First-principles data

trigonal Lu3Sb2S [P-3m1] (lattice parameters set to Sc3Sb2S values) was studied in r²SCAN+SOC, where its computed band-gap energy equals 0.0 eV. Within HSE, gallium nitride (ε = +2.4% along [1-100], all other strain components zero) is found to have a computed band-gap energy of 3.0 eV. In the lab, unstrained GaN (wurtzite, P63mc) shows a band gap of 3.42 eV. Within r²SCAN, rhombohedral Zr2AlC [R3m] (lattice parameters set to Ti2AlC values) is found to have a computed band-gap energy of 0.0 eV. tetragonal NbRhIr2 [P4/mmm] was studied in HSE, where its computed band-gap energy equals 0.0 eV. Within GGA-PBEsol, Mg2NF [I41/amd] is found to have a computed band-gap energy of 2.2 eV. orthorhombic LaZnAl [Ima2] was studied in optB88-vdW, where its computed band-gap energy equals 0.0 eV. orthorhombic CaPbHf2O6 [Imm2] (+3% biaxial (100) strain at constant perpendicular cell length) was studied in B1WC, where its computed band-gap energy equals 4.4 eV. Pb2ZrTiO6 [Cm] was studied in HISS, where its computed band-gap energy equals 4.4 eV. Within GGA-PBEsol, Ga2SeTe2 [Cm] is found to have a computed band-gap energy of 1.0 eV. Measurements on Ga2SeTe2 (defect zincblende, vacancies without long-range order, F-43m) find a band gap of 1.27 eV (optical transmission and reflectance). Within HSEsol, CaPbSe2 [P4/mmm] (on the lattice of SrPbSe2) is found to have a computed band-gap energy of 1.2 eV. Within r²SCAN, orthorhombic TaMoN2 [Pmma] is found to have a computed band-gap energy of 0.0 eV. Within DSH, monoclinic Mg2MnI6 [C2/m] (lattice parameters set to Mg2CaI6 values) is found to have a computed band-gap energy of 4.8 eV.